DFT results

Compound & Space group & Case & Functional & Remark & Result & lab value \\
\hline
Hf3O8Sn & P-4m2, #115 & - & DFT (LDA) & doubtful & direction-averaged hole mass m_h (harmonic mean) 1.527 m₀ & - \\
wurtzite InN & P63mc & -1.5% uniaxial strain along [0001], other dimensions held & HSEsol & - & computed minimum direct energy gap 0.776 eV & unstrained InN (P63mc): band gap 0.68 eV (300 K, direct) \\
ordered Mg0.25Cd0.25Zn0.5S & P3m1, #156 & (0001) in-plane biaxial strain of +0.5% & DFT-PBEsol & - & average volume per atom 21.5 Å³/atom & - \\
ordered Hf0.25Ti0.75O2 & P2/m, #10 & -1.5% biaxial strain parallel to (100), zero out-of-plane strain & DFT (LDA) & doubtful & CBM effective mass 0.88 m₀ & - \\
HfCoGe2Si2 & R3m & -2% biaxial strain in the (11-20) plane & PET-MAD-S 1.6 (machine-learned potential) & - & average volume per atom 15.7 Å³/atom & - \\
AlN3Sc2 & P-3m1, #164 & with the lattice vectors of Sc2GaN3 & DFT-PBE & - & average nearest-neighbor distance 2.204 angstrom; mean distance d_avg of the 6 nearest atoms from the Al site 2.154 angstrom & - \\
MoN2Ta & P-6, #174 & +3% axial strain in the [11-20] direction & DFT-PBEsol & - & cell parameter along the c axis 5.708 angstrom; volumetric mass density 11.42 g/cm³; average nearest-neighbor distance 2.058 angstrom; distance from tantalum to the closest atom in its first coordination shell 2.126 angstrom; distance from Ta to its farthest first-shell neighbor 2.171 angstrom; mean transverse strain ε_trans -0.969 % & - \\
CsCl-type TlI & Pm-3m & - & DFT-PBEsol & without LO-TO splitting & highest-frequency Γ mode without LO–TO splitting 33 cm⁻¹ & zone-centre TO phonon 52 cm⁻¹ (CsCl type) \\
Bi2GeO6Zn & R3, #146 & - & DFT-PBE & - & average volume per atom 13.1 Å³/atom & - \\
N4Ta2VZr & Cmmm, #65 & under 3 GPa & DFT-PBE & - & length of lattice vector a 6.170 angstrom; b-axis lattice constant 8.745 angstrom; cell parameter along the c axis 3.115 angstrom; volumetric mass density 11.07 g/cm³; average nearest-neighbor distance 2.155 angstrom & - \\
GePdPt7Si7 & Pm, #6 & - & DFT-PBEsol & - & ΔE_f -0.69 eV atom⁻¹ & - \\
NTi & - & (001) in-plane biaxial strain of -1% & DFT-PBEsol & - & lowest zone-center optical phonon frequency (negative if imaginary) 522.6 cm⁻¹ & - \\
Si4Ta2TiW & Pmm2, #25 & - & DFT-PBEsol & - & ΔE_f -0.35 eV atom⁻¹ & - \\
Co3FeSe8 & R-3, #148 & - & DFT-PBE & - & magnetic moment per atom 0.22 μ_B/atom & - \\
In8Te4Se3S & - & sheet & DFT-PBE & doubtful & electron affinity 4.30 eV & - \\
ordered Sc0.5Al0.5N & P-6m2, #187 & - & DFT-PBEsol & - & length of lattice vector a 3.516 angstrom; cell parameter along the c axis 4.329 angstrom; volumetric mass density 3.580 g/cm³; average nearest-neighbor distance 2.030 angstrom & - \\
Li4NCl & R-3m & - & HSE06@PBE & - & computed band gap E_g 2.88 eV & - \\
ordered In0.5Ga0.25Al0.25N & P3m1, #156 & ordered, space group P3m1, 10% unlike pairs & PET-OMAD-S (machine-learned potential) & - & energy difference ΔE with respect to the P3m1 arrangement having 20% dissimilar-atom pairs 1.189 meV atom⁻¹ & - \\
ordered Ge1.5Si0.5C & P3m1, #156 & - & DFT (LDA) & doubtful: it includes the strain energy of another functional's geometry & ΔE_f 0.41 eV atom⁻¹ & - \\
PdPt2NiSi4 & Pm & - & DFT-PBEsol & - & mean density of states in a window of roughly ±0.2 eV centred on E_F 0.269 states/eV per atom & - \\
Al2CoRu & I4/mmm, #139 & +2% [100] uniaxial strain, lateral dimensions fixed & revPBE & doubtful & mean density of states in a window of roughly ±0.2 eV centred on E_F 0.513 states/eV per atom & - \\
BP & P63/mmc, #194 & - & DFT-PBEsol & - & volumetric mass density 3.426 g/cm³; average nearest-neighbor distance 2.164 angstrom; length of lattice vector a 3.043 angstrom; cell parameter along the c axis 5.052 angstrom; minimum nearest-neighbour distance for B 2.164 angstrom & BP (sphalerite, F-43m): density 2.97 g/cm³ (theoretical (X-ray) density) \\
HgMg2SeTe2 & P3m1 & +2.4% biaxial strain in the (0001) plane & PBE+D3(BJ) & - & average volume per atom 32.4 Å³/atom & - \\
Sn2GeSiO8 & Cmm2 & - & r²SCAN+rVV10 & - & computed minimum direct energy gap 1.762 eV & - \\
ordered Hf0.5Ti0.5N & P4/mmm, #123 & under 5 GPa & WC & - & mean density of states in a window of roughly ±0.2 eV centred on E_F 0.383 states/eV per atom; average v_F 7.802 10⁵ m/s & - \\
ordered Sn0.0625Ge0.9375 & P3m1, #156 & - & DFT (LDA) & - & ΔE_f 0.03 eV atom⁻¹ & - \\
L12 Ni3Pd & - & ferromagnetic order & DFT-r2SCAN & - & magnetic moment per atom 0.65 μ_B/atom & Ni0.75Pd0.25 (alloy, Fm-3m): saturation moment per atom 0.59 μB \\
ordered Mg0.75Cd0.25O & Pm-3m, #221 & (001) in-plane biaxial strain of +1% & BLYP & - & CBM effective mass 0.23 m₀ & - \\
Ag2CoCu & R3m, #160 & -1% axial strain in the [0001] direction & DFT (LDA) & - & average volume per atom 13.4 Å³/atom & - \\
As4MnOs2O14 & P-1 & - & PBE+U & - & highest spin magnetic moment among all atomic sites 4.650 Bohr magnetons & - \\
LuNaO2 & I41/amd, #141 & - & DFT-PBE & doubtful & ε_s 21.2 & - \\
Sn & Fm-3m & - & DFT-PBEsol & - & volumetric mass density 7.481 g/cm³; average nearest-neighbor distance 3.340 angstrom; length of lattice vector a 4.724 angstrom; mean distance d_avg of the 12 nearest atoms from the Sn site 3.340 angstrom & Sn (A5, I41/amd): density 7.3 g/cm³ (298 K) \\